Calculated properties

According to GGA-PBEsol, Ba1 Nb1 O6 Ta1 in Cm (+0.75% [001] uniaxial strain) has a lowest zone-center optical phonon frequency (negative if imaginary) of 81.92 cm⁻¹, an average ε_∞ of 4.077 and a n_avg (long-wavelength limit, mean over directions) of 2.019.
At the r²SCAN level, C1 Ge2 Si4 Sn1 in Cm shows a crystal density of 4.199 g cm⁻³, a mean nearest-neighbour distance of 2.189 Å, a unit-cell parameter a of 12.45 Å, a b of 3.738 Å, a lattice constant c of 6.696 Å and a ∠(a, c) of the conventional cell of 99.81 °.
According to PET-OMAD-S (machine-learned potential), Ca1 Mg3 O4 in Cmmm has a modulus of rigidity (Hill average) of 101.3 GPa, an isotropic Young's modulus in the Voigt–Reuss–Hill (VRH) scheme of 244.4 GPa, a Poisson's ratio (Voigt–Reuss–Hill average) of 0.206, a longitudinal sound velocity v_l (polycrystalline) of 8.827 km/s, a shear sound speed (polycrystalline) of 5.368 km/s and a θ_D^el of 807.5 K.
According to HSE06, Al1 Sc1 Sn1 in I4/mmm has a DOS within ~0.2 eV of E_F of 0.350 states/eV per atom.
At the r²SCAN level, Au1 Cl4 Cs5 in I4/mmm shows a reciprocal of the direction-averaged inverse hole effective mass of 0.780 m₀.
According to r²SCAN, YCoC2 in Amm2 has a DOS within ~0.2 eV of E_F of 0.361 states/eV per atom, a mean Fermi velocity ⟨v_F⟩ of 2.312 10⁵ m/s, a free-carrier plasma energy averaged over all directions of 2.110 eV and a direction-averaged ρλ of 29.32 10⁻¹⁶ Ω m².
According to PET-MAD-S 1.6 (machine-learned potential), Al2 O3 in R3m ((0001)-plane biaxial strain: +3%) has a volume per atom of 9.5 A^3/atom. As measured, unstrained Al2 O3 (R-3c) has a volume of 8.47 Å³/atom (diffraction).
According to r²SCAN, Ba2LaRuO6 in P-1 (+1% biaxial strain in the (100) plane, other dimensions held) (remark: not the ground state; without LO-TO splitting) has a highest Γ-point phonon frequency of 721 cm⁻¹.
According to GGA-PBEsol, Ag2 Hg1 S4 Si1 in I-42m has a volume per atom of 21.7 A^3/atom.
At the HSE06 level, Be1 Cd4 Te5 in Imm2 shows a calculated energy gap of 1.81 eV.
At the GFN1-xTB (tight binding) level, Pb4 Se2 Te3 Zn1 in R3m (lattice fixed to that of Pb₄CdSe₂Te₃) (remark: without LO-TO splitting) shows a highest Γ-point phonon frequency of 174 cm⁻¹.
According to optB88-vdW, Ba3 Hf1 P6 Ti2 in C2/m has a volume per atom of 23.6 A^3/atom.